When Cd0.5Zn0.5Se (alloy, F-43m) is measured, the band gap is 2.1 eV (experimental value quoted from Adachi's 2009 compilation).
Q: What does PBEsol give for trigonal ordered Cd₀.₅Zn₀.₅Se (P3m1, no. 156)?
A: The calculated band gap E_g is 0.5 eV.

In experiments on bulk ZnS0.5Te0.5 (alloy), the band gap is 2.36 eV.
Task: estimate the WC result for a (112̄0)-oriented rhombohedral ordered ZnS₀.₅Te₀.₅ surface (R3m, no. 160) (slab thickness = 8.1 Å).
Answer: calculated band gap E_g 1.9 eV

Q: What does SCAN give for orthorhombic Na₂CdSiO₄ (Pmm2, no. 25)?
A: The calculated band gap E_g is 1.2 eV.

Task: estimate the PBEsol result for monoclinic ordered Cs₁.₅Rb₀.₅Se₃ (Cm, no. 8).
Answer: calculated band gap E_g 0.6 eV